DFT results

We ran TM on InSnBi (space group Pnma) (remark: doubtful: it includes the strain energy of another functional's geometry) and found that its formation energy is 0.02 eV/atom. We ran vdW-DF2 on ZnTiF6 (zinc fluorotitanate) (space group Fm-3m) (remark: doubtful) and found that its hole mass (harmonic mean over directions) is 1.269 m_e. We ran WC on ZrTa4Mo (space group Amm2) (-3% biaxial strain in the (010) plane) and found that its density of states within about 0.2 eV of the Fermi level is 1.324 states/eV per atom. Experiment gives unstrained CuZr2Sb3 (P-4m2) a volume of 22.51 Å³/atom (diffraction). When CuZr2Sb3 (space group P-4m2) (+2% biaxial strain in the (001) plane) is calculated with LDA, the volume is 21.6 Å³/atom.